DFT results

crystal; symmetry; case; functional; remark; result; lab value
NbAlO4; Imm2; +1% biaxial strain in the (001) plane; DFT (LDA); doubtful; harmonic mean of the directional hole effective masses 1.624 m_0; -
TiSrO3; Amm2; -; rigid-ion Morse (force field); -; relative energy vs. the P4mm polymorph 0.00 meV per atom; -
Ba4MgCdSn2; R-3m; -; DFT-PBE; -; lowest q = 0 optical phonon frequency ν_opt (minus sign if imaginary) 40.85 cm-1; -
Zn2SiO4 phase II; -; -2% biaxial strain in the (001) plane; rigid-ion Morse (force field); -; "energy difference ΔE with respect to the unstrained lattice 2.509 meV per atom; mean biaxial stress (tension positive) -1.649 GPa"; -
NbBiLi2O6; R-3; -; DFT (r2SCAN); -; calculated band gap 1.91 eV; -
TaNO; C2/m; -; PBE0@PBE; -; calculated band gap 4.17 eV; band gap 2.03 eV (powder, optical)
LaOCl; -; sheet; DFT-PBEsol; -; CBM depth below vacuum 2.93 eV; -
Al2LuLaO6; P4/mmm; at 10 GPa; r2SCAN+rVV10; -; mean atomic volume 9.8 A^3/atom; -
Cd2HgF6; P-3m1; -; DFT-PBEsol; without LO-TO splitting; highest phonon wavenumber at q = 0 (without LO–TO splitting) 346 cm-1; -
MoW4N5; P-6m2; -0.5% uniaxial strain along [0001]; MACE-MPA-0 (machine-learned potential); -; mean atomic volume 9.8 A^3/atom; -
SrP2Cr2O8; P1; -; PBE+U; -; formation energy per atom -2.71 eV atom⁻¹; -
rock-salt AgCl; -; -1% biaxial strain in the (001) plane; DFT-PBE; -; calculated smallest valence-to-conduction band gap at the same k-point 3.417 eV; unstrained AgCl (Fm-3m): smallest direct gap 5.15 eV